Simulation summary

formula & space group & case & theory & remark & result & expt. \\
\hline
rhombohedral Cd2Mg2S3Se & R3m & - & PET-OMat-S+D3(BJ) (machine-learned potential) & - & shear modulus (Hill average) 16.35 GPa; Young's modulus (Hill average) 44.68 GPa; elastic constant C11 83.14 GPa; elastic constant C12 44.60 GPa; elastic constant C13 39.46 GPa; elastic constant C33 88.11 GPa & - \\
InAl2PAs2 & P3m1 & - & GFN1-xTB (tight binding) & - & volume 23.1 Å³/atom & - \\
rhombohedral ScIn3O6 & R3 & - & SevenNet-0 (machine-learned potential) & - & lowest optical phonon at the zone centre (negative if imaginary) 122.2 cm⁻¹ & - \\
Rb2TlNO4 & Imm2 & - & r²SCAN+D3(BJ)-ATM & - & energy of formation -0.89 eV/atom & - \\
B4 MgSe & - & - & G0W0+BSE & - & refractive index at 589 nm with excitons 2.240 & MgSe (phase not stated): refractive index 2.48 (at 589 nm) \\
rhombohedral AsScSeTe2 & R-3m & - & rVV10 & doubtful: the gap is so narrow that the bands may be inverted & mean electron mass 0.07 m_e & - \\
rhombohedral PbSnSSe & R-3m & -3% isotropic strain within the (0001) plane & r2SCAN & - & volume 26.1 Å³/atom & - \\
InGaSe2 & P3m1 & at 0.5 GPa & r²SCAN+D3(BJ) & - & calculated smallest direct gap 0.888 eV & - \\
tetragonal LiLuOS & P4/nmm & - & PBEsol & - & bulk modulus 79 GPa & - \\
cubic MnPt3 & Pm-3m & at the lattice parameters of MnFe3 & r2SCAN & - & net moment 1.09 μB/atom & unstrained MnPt3 (Pm-3m): saturation moment per atom 1.01 μB \\
monoclinic LuH2S2Cl & P21/m & - & PBEsol & - & static permittivity 8.1 & - \\
triclinic ordered Si0.5Ge0.5O2 & P1 & at 4 gigapascals & PBEsol & - & lowest optical phonon at the zone centre (negative if imaginary) 78.65 cm⁻¹ & - \\